Computed values

r2SCAN run on Bi1 Nb6 Sb1 (Pm3̄, No. 200), shear strain of +1.5% between the [001] and [110] directions finished: N(E) within ~0.2 eV of EF = 0.416 states/eV per atom, energy relative to the unstrained structure = 0.905 meV per atom, shear component of the stress tensor = 1.016 GPa
HSE06 run on Br2 Cl2 Ta1 (Cm, No. 8), external pressure of 3 GPa finished: theoretical band gap = 1.8 eV
PET-OMAD-S (machine-learned potential) run on TaSiC2 (P3m1), +0.75% uniaxial strain along [0001] finished: cell volume per atom = 12 Å³ per atom
TPSS run on ordered W₀.₅Mo₀.₅N (Cc, No. 9) finished: N(E) within ~0.4 eV of EF = 0.347 states/eV per atom
PBE run on SnSi3O8 (C2) finished: effective mass of electrons = 0.73 m0
r2SCAN run on Ca1 Ni2 O6 Sr3 (Cm, No. 8) finished: net magnetic moment μ = 0.0 μ_B/atom
PET-OMat-S (machine-learned potential) run on Be12Ti (I4/mmm) finished: cell volume per atom = 9 Å³ per atom
r2SCAN run on hcp Mg, external pressure of 0.5 GPa (remark: doubtful) finished: average electron speed at the Fermi level = 9.230 10⁵ m/s
SevenNet-l3i5+D3(BJ) (machine-learned potential) run on ordered Hf₀.₅Ti₀.₅Cl₄ (P2, No. 3) finished: lowest optical phonon frequency at Γ (imaginary shown as negative) = 43.98 1/cm
PBE+D3(BJ) run on WReS4 (P-3m1) (remark: doubtful) finished: N(E) within ~0.4 eV of EF = 0.442 states/eV per atom
PET-OMat-S (machine-learned potential) run on Fe2 Ni5 Pt1 (P4/mmm, No. 123), -0.5% axial strain in the [001] direction finished: energy relative to the unstrained structure = 0.139 meV per atom, uniaxial stress (tension positive) = -0.734 GPa
SevenNet-0 (machine-learned potential) run on HfTiO4 (I-4m2), -1% biaxial strain in the (100) plane finished: cell volume per atom = 13 Å³ per atom
PET-OMat-S (machine-learned potential) run on Ba1 K2 Si4 (Ima2, No. 46) (remark: without LO-TO splitting) finished: highest optical phonon frequency at Γ = 491 1/cm
mBJ run on Mg1 O3 Ti1 (R3m, No. 160) finished: hole eff. mass (directional harmonic avg.) = 1.681 m0
LDA run on Hg1 Pb5 S6 (P6̄m2, No. 187) finished: enthalpy of formation = -0.4 eV/atom
r2SCAN run on Mg2HgZnO4 (P4/mmm), +1.5% biaxial strain in the (100) plane, other dimensions held finished: N(E) within ~0.2 eV of EF = 0.085 states/eV per atom, energy relative to the unstrained structure = 4.681 meV per atom, average in-plane stress (σxx + σyy)/2 (tensile > 0) = 4.604 GPa
r²SCAN+D3(BJ) run on ordered NbS₁.₅Se₀.₅ (P3m1, No. 156), external pressure of 1.5 GPa finished: cell volume per atom = 20 Å³ per atom
PBE run on W7Nb (P-4m2) finished: enthalpy of formation = 0.1 eV/atom
PBE run on Ga2 La1 O6 Y1 (P4/mmm, No. 123) finished: effective mass of electrons = 0.58 m0
PBE run on Hf1 Si4 Ti2 V1 (Pmm2, No. 25) finished: enthalpy of formation = -0.4 eV/atom
PET-OMat-S (machine-learned potential) run on Al1 C1 Mo1 Ti1 (P3̄m1, No. 164), +3% equibiaxial strain in (0001), other strain components zero finished: lowest optical phonon frequency at Γ (imaginary shown as negative) = 83.35 1/cm
MS2 run on Be1 Co2 Ga1 (Fm3̄m, No. 225) (remark: doubtful) finished: N(E) within ~0.2 eV of EF = 0.314 states/eV per atom
PBE run on Hf1 O8 Si1 Sn2 (Cmmm, No. 65), -1.5% (001) biaxial strain finished: hole eff. mass (directional harmonic avg.) = 1.901 m0, energy relative to the unstrained structure = 5.457 meV per atom, average in-plane stress (σxx + σyy)/2 (tensile > 0) = -5.253 GPa
WC run on Al5P3Sb2 (R3m) finished: effective mass of electrons = 0.34 m0
GFN1-xTB (tight binding) run on ordered Ge₀.₇₅Sn₀.₂₅ (P3̄m1, No. 164), -0.8% (0001) biaxial strain finished: energy relative to the unstrained structure = 1.083 meV per atom, average in-plane stress (σxx + σyy)/2 (tensile > 0) = -0.794 GPa
PET-OMat-S (machine-learned potential) run on LiSbTe2 (R-3m) finished: lowest optical phonon frequency at Γ (imaginary shown as negative) = 36.20 1/cm
MACE-MPA-0 (machine-learned potential) run on V3TaNb2C6 (P-6), +2.4% shear strain between [11-20] and [1-100] finished: energy relative to the unstrained structure = 0.941 meV per atom, shear component of the stress tensor = 1.078 GPa
r2SCAN run on Ag1 Ba1 Bi1 (P6₃/mmc, No. 194) (remark: without LO-TO splitting) finished: highest optical phonon frequency at Γ = 122 1/cm
PBEsol run on Cu3Au-type MnNi₃ finished: net magnetic moment μ = 1.1 μ_B/atom; vs experiment: saturation moment per atom 1.02 μB (Cu3Au type (L1_2))
PBE run on GeSi4C (Imm2) finished: theoretical band gap = 0.0 eV
PBE+U run on Ba3 Cr1 O7 Ta1 (I4mm, No. 107) finished: cell volume per atom = 15 Å³ per atom
SevenNet-0 (machine-learned potential) run on Ga2 La1 (P6/mmm, No. 191) finished: enthalpy of formation = -0.7 eV/atom; vs experiment: formation enthalpy -207.6 kJ/mol, or -0.7172 eV/atom (298 K, direct synthesis calorimetry)